{"compound": "Ti12In2GaSn", "space_group": "P-6m2, no. 187", "method": "PBEsol", "cell volume per atom [A^3/atom]": 17}
{"compound": "BaSr3Hg2Bi4", "space_group": "Cm, no. 8", "method": "MACE-MPA-0 (machine-learned potential)", "cell volume per atom [A^3/atom]": 38}
{"compound": "Pd2SiGe", "space_group": "P21", "method": "PBE", "cell volume per atom [A^3/atom]": 16}
{"compound": "Al7GaTe3Se3S2", "space_group": "Pm", "method": "PBE+D3(BJ)", "cell volume per atom [A^3/atom]": 26}
{"compound": "RuCoAl4", "space_group": "I4/mmm, no. 139", "method": "r2SCAN", "cell volume per atom [A^3/atom]": 16}
{"compound": "InGaSe2", "space_group": "C2/m", "method": "PBE+D3(BJ)", "cell volume per atom [A^3/atom]": 25}
{"compound": "chalcopyrite CdSnAs2", "space_group": "I-42d", "method": "PET-OMAD-S (machine-learned potential)", "cell volume per atom [A^3/atom]": 28}
{"compound": "CdZn3S3O", "space_group": "Amm2, no. 38", "method": "PBEsol", "cell volume per atom [A^3/atom]": 19}
{"compound": "magnesia", "space_group": "Fm-3m, no. 225", "method": "PBEsol+U", "cell volume per atom [A^3/atom]": 9, "lab value": "volume 9.31 Å³/atom (296 K, diffraction)"}
{"compound": "TeSe", "space_group": "C2, no. 5", "method": "r2SCAN+D3(BJ)", "cell volume per atom [A^3/atom]": 30}
{"compound": "In4PAs2Sb", "space_group": "Pmm2, no. 25", "method": "GFN1-xTB (tight binding)", "cell volume per atom [A^3/atom]": 29}
{"compound": "SnHfS2Se2", "space_group": "P3m1, no. 156", "method": "PBE+D3(BJ)", "cell volume per atom [A^3/atom]": 24}
{"compound": "CuAl2-type CrSb2", "space_group": "I4/mcm", "method": "PBE", "cell volume per atom [A^3/atom]": 20, "lab value": "CrSb2 (Pnnm): volume 22.59 Å³/atom (diffraction)"}
{"compound": "ZrPtGe2", "space_group": "Pmma, no. 51", "method": "LDA", "cell volume per atom [A^3/atom]": 17}
{"compound": "CoNi2Al3", "space_group": "Cmmm, no. 65", "method": "PBE", "cell volume per atom [A^3/atom]": 12}
{"compound": "corundum-type indium sesquioxide", "space_group": "R-3c, no. 167", "method": "PBE", "cell volume per atom [A^3/atom]": 13, "lab value": "volume 12.61 Å³/atom (diffraction)"}
{"compound": "In2NP", "space_group": "Pmc21, no. 26", "method": "PBE", "cell volume per atom [A^3/atom]": 21}
{"compound": "TaSe2", "space_group": "P63/mmc", "method": "PBE+D3(BJ)", "cell volume per atom [A^3/atom]": 21, "lab value": "volume 21.58 Å³/atom (diffraction)"}
{"compound": "GaAlNAs", "space_group": "P3m1, no. 156", "method": "PBE", "cell volume per atom [A^3/atom]": 17}
{"compound": "Al2InB3As6", "space_group": "Cm, no. 8", "method": "r2SCAN", "cell volume per atom [A^3/atom]": 19}
{"compound": "Cd5SSe4", "space_group": "Imm2, no. 44", "method": "Stillinger-Weber (force field)", "cell volume per atom [A^3/atom]": 27}
{"compound": "AlB3As4", "space_group": "P-43m, no. 215", "method": "PBEsol", "cell volume per atom [A^3/atom]": 16}
{"compound": "CuGaAl", "space_group": "F-43m, no. 216", "method": "PBEsol", "cell volume per atom [A^3/atom]": 16}
{"compound": "AlGa3As4", "space_group": "Cm", "method": "PET-MAD-S 1.6 (machine-learned potential)", "cell volume per atom [A^3/atom]": 23}
{"compound": "Ca4InBi", "space_group": "P4mm, no. 99", "method": "PBE", "cell volume per atom [A^3/atom]": 34}
{"compound": "Ba4Hf2ZrPbO12", "space_group": "I4/mmm, no. 139", "method": "r2SCAN", "cell volume per atom [A^3/atom]": 15}
{"compound": "D03 triiron silicide", "method": "SevenNet-l3i5 (machine-learned potential)", "cell volume per atom [A^3/atom]": 11, "lab value": "volume 11.34 Å³/atom (diffraction)"}
{"compound": "B4Sb3P", "space_group": "P-43m, no. 215", "method": "PET-OMAD-S+D3(BJ) (machine-learned potential)", "cell volume per atom [A^3/atom]": 16}
{"compound": "Ti2HfCN2", "space_group": "I4/mmm", "method": "PBEsol", "cell volume per atom [A^3/atom]": 10}
{"compound": "Li2BrCl", "space_group": "P4/mmm", "method": "MACE-MPA-0 (machine-learned potential)", "cell volume per atom [A^3/atom]": 19}
{"compound": "Li3Al2", "space_group": "R-3m, no. 166", "method": "PET-OMAD-S (machine-learned potential)", "cell volume per atom [A^3/atom]": 16}
{"compound": "α-cristobalite SiO2", "space_group": "P41212", "method": "PET-OMat-S (machine-learned potential)", "cell volume per atom [A^3/atom]": 15, "lab value": "volume 14.40 Å³/atom (338 K, diffraction)"}